DFT results

[MACE-MPA-0 (machine-learned potential)] InVO₄ (indium orthovanadate) in Cmmm: V/N = 11.7 A^3/atom [experimental value: InVO4 (Cmcm): volume = 13.53 Å³/atom (diffraction)]
[SevenNet-l3i5 (machine-learned potential)] ZrWAl₆ in C2/m: V/N = 16.2 A^3/atom
[DFT-PBE] Ta2HfNbCo6Ga2 in P3m1: V/N = 13.6 A^3/atom
[DFT-r2SCAN] fluorite-type CoSi2 in Fm-3m: V/N = 12.5 A^3/atom [experimental value: volume = 12.87 Å³/atom (diffraction)]
[MS2] TiOHCl in Pmm2 (remark: doubtful): V/N = 12.5 A^3/atom
[PBE+D4] tellurium-I, +2% biaxial strain in the (0001) plane: V/N = 32.8 A^3/atom [experimental value: unstrained Te (P3121): volume = 33.99 Å³/atom (diffraction)]
[CHGNet 0.3.0 (machine-learned potential)] NaMgBO3 in C2/c, -1% uniaxial strain along [100]: V/N = 10.3 A^3/atom [experimental value: unstrained NaMgBO3 (C2/c): volume = 10.02 Å³/atom (295 K, diffraction)]
[DFT-r2SCAN] hexagonal yttrium monoaluminate in P6₃/mmc: V/N = 11.8 A^3/atom [experimental value: volume = 12.34 Å³/atom (diffraction)]
[DFT (LDA)] HfTi₃AlN₃ in P3̄m1, +0.5% uniaxial strain along [0001]: V/N = 11.4 A^3/atom
[SevenNet-0 (machine-learned potential)] Fe2CoPd in P-6m2: V/N = 13.3 A^3/atom
[DFT-PBE] Fe₂Ni₃ in P3̄m1, -1.5% biaxial strain in the (0001) plane: V/N = 11.0 A^3/atom
[DFT-r2SCAN] Pt2SnSi in Pmn21, +1% biaxial strain in the (001) plane: V/N = 17.5 A^3/atom
[GFN1-xTB (tight binding)] C₂GeSi in C2/m, at 6 GPa: V/N = 11.3 A^3/atom
[DFT-PBE] NiGe2 in P-3m1: V/N = 15.6 A^3/atom
[DFT-PBEsol] RhCo₃ in P6̄m2: V/N = 11.3 A^3/atom
[MACE-MPA-0 (machine-learned potential)] zinc-blende aluminium arsenide in F4̄3m, at 4 GPa: V/N = 22.4 A^3/atom [experimental value: AlAs (F-43m) at ambient pressure: volume = 22.67 Å³/atom (diffraction)]